DFT results

With DD-RSH-CAM, we obtain for rhombohedral perovskite NbKO3 (-1.5% biaxial strain in the (11-20) plane) a calculated smallest valence-to-conduction band gap at the same k-point of 5.704 eV. With OFR2, we obtain for orthorhombic RuMnTa4 [Pmmn, No. 59] a mean density of states in a window of roughly ±0.4 eV centred on E_F of 0.577 states/eV per atom. Calculations on tetragonal RuTi2Si2 [P4/mbm, No. 127] (-0.8% uniaxial strain along [100]) with revTPSS yield a calculated band-gap energy of 0.00 eV. Calculations on ZnSbAs [P3m1] with MS0 yield a mean density of states in a window of roughly ±0.2 eV centred on E_F of 0.371 states/eV per atom. With LDA, we obtain for triclinic C6H14N4O4Te2 [P-1, No. 2] a m_e* of 4.26 m_0. With MACE-MPA-0 (machine-learned potential), we obtain for rhombohedral TiFe3Bi3CaO12 [R3, No. 146] an arithmetic mean of the Voigt and Reuss shear moduli of 49.76 GPa, a Hill Young's modulus E_H of 128.8 GPa, a C11 of 226.5 GPa, a C12 of 113.5 GPa, a C13 of 46.00 GPa and a C33 of 136.1 GPa. With LDA, we obtain for Mg3HfTi2Ag6 [Cmmm] (+2% uniaxial strain along [100]) a net magnetization of 0.08 μB/atom. With r2SCAN, we obtain for orthorhombic Ir3Al5Rh [Imm2, No. 44] (on the lattice of RhCo5Ir3) a mean density of states in a window of roughly ±0.2 eV centred on E_F of 0.347 states/eV per atom. Calculations on orthorhombic ReTaTe4 [Pmma, No. 51] with r²SCAN+rVV10 yield a calculated band-gap energy of 0.44 eV. With r²SCAN+D3(BJ), we obtain for C10H9NO2 [P21] (remark: doubtful: two programs disagree under rVV10) a cell length b of 4.331 Å. With DD-RSH-CAM, we obtain for monoclinic SiO2 [Cc, No. 9] a calculated smallest valence-to-conduction band gap at the same k-point of 10.89 eV. Experimentally, SiO2 (P42/mnm) has an optical gap of 8.75 eV (single crystal, 290 K, optical absorption threshold). With GLLB-SC, we obtain for orthorhombic Be2Cd3Te5 [Imm2, No. 44] a calculated smallest valence-to-conduction band gap at the same k-point of 2.233 eV. With MACE-MPA-0 (machine-learned potential), we obtain for tetragonal AuSO4 [I-4, No. 82] (remark: without LO-TO splitting) a highest optical phonon frequency at Γ of 914 cm⁻¹. With r2SCAN, we obtain for tetragonal GaSnPd5 [P4/mmm, No. 123] a calculated band-gap energy of 0.00 eV. With r²SCAN+D3(BJ), we obtain for monoclinic InCuBr4 [C2/m, No. 12] (-1.2% biaxial strain in the (100) plane) a maximum distance from Cu to its first-shell neighbors of 2.680 Å and an out-of-plane strain normal to (100) of 0.835 %. With HSE06, we obtain for NiNb2Se6 [C2/m] a calculated band-gap energy of 0.00 eV. Calculations on V5Ge3 [P63/mcm] (-1.5% biaxial strain in the (0001) plane) with r2SCAN (remark: doubtful) yield a net magnetization of 0.27 μB/atom. Calculations on cubic Ag3Ti [Fm-3m, No. 225] with MACE-MPA-0 (machine-learned potential) yield an E_form of 0.10 eV atom⁻¹. Calculations on rhombohedral SiGe7N16 [R-3, No. 148] with HSE06 yield a calculated smallest valence-to-conduction band gap at the same k-point of 4.424 eV. With optPBE-vdW, we obtain for monoclinic AlAg2ZnBa4 [C2, No. 5] (remark: doubtful: it includes the strain energy of another functional's geometry) an E_form of -0.27 eV atom⁻¹. With TASK, we obtain for orthorhombic HgPb2SeTe2 [Imm2, No. 44] a mean density of states in a window of roughly ±0.2 eV centred on E_F of 0.239 states/eV per atom. Calculations on Ni2AgCuIn2 [P-6m2] with r2SCAN yield an E_form of 0.12 eV atom⁻¹. With optB88-vdW, we obtain for tetragonal V2Nb5 [I4/mmm, No. 139] a mean density of states in a window of roughly ±0.2 eV centred on E_F of 1.554 states/eV per atom. Calculations on trigonal MoTa2Se4Te2 [P3m1, No. 156] (+3% biaxial strain in the (0001) plane) with r²SCAN+rVV10 yield an a of 3.578 Å, a cell length c of 20.50 Å, a calculated density of 7.517 g cm⁻³, an average nearest-neighbor distance of 2.661 Å, a shortest Te nearest-neighbour distance of 2.728 Å and a maximum distance from Te to its first-shell neighbors of 2.729 Å. Calculations on rhombohedral Al7PAs2Sb4 [R3m, No. 160] with evGW@r²SCAN yield a calculated band-gap energy of 1.45 eV. With r2SCAN, we obtain for cubic PtRhCr4 [F-43m, No. 216] an a of 6.656 Å and a calculated density of 11.40 g cm⁻³. With HSE06, we obtain for Al4InGaP4As2 [Cm] (+4.5% uniaxial strain along [001]) a calculated smallest valence-to-conduction band gap at the same k-point of 2.185 eV. Calculations on In2Al5P7 [R3m] with PET-OMAD-S (machine-learned potential) yield an E_form of -0.44 eV atom⁻¹. Calculations on orthorhombic CuCo4WNb2 [Pmmm, No. 47] with PBEsol yield an E_form of -0.04 eV atom⁻¹. Calculations on tetragonal CdBaAsF [P4/nmm, No. 129] (+1.5% uniaxial strain along [001]) with HSE06 yield a calculated band-gap energy of 1.75 eV. Calculations on CuH [P63mc] (-2.4% biaxial strain in the (0001) plane) with SevenNet-l3i5+D3(BJ) (machine-learned potential) yield a cell volume per atom of 7.6 A^3/atom. As measured, unstrained CuH (P63mc) has a volume of 8.36 Å³/atom (diffraction). With HSE06, we obtain for rhombohedral Ga4HgAs4Se [R3m, No. 160] (+3.6% uniaxial strain along [1-100]) a cell length c of 50.22 Å, a calculated density of 5.833 g cm⁻³, an average nearest-neighbor distance of 2.467 Å, a shortest Hg nearest-neighbour distance of 2.555 Å, a maximum distance from Hg to its first-shell neighbors of 2.694 Å and a mean strain normal to the load axis of -0.796 %.